[DFT-PBEsol] TaRh3Co3Al (Amm2): V/N = 12.7 A^3/atom
[PET-OMat-S (machine-learned potential)] TaPtGe (Pnma): V/N = 16.3 A^3/atom
[DFT-PBEsol] tetragonal CrAlF6 (No. 123), all spins aligned parallel: V/N = 12.7 A^3/atom
[DFT-PBEsol] ilmenite-type ZnSiO3 (R-3), +2.4% uniaxial strain along [0001]: V/N = 9.2 A^3/atom [observed: unstrained ZnSiO3 (C2/c): volume 11.05 Å³/atom (diffraction)]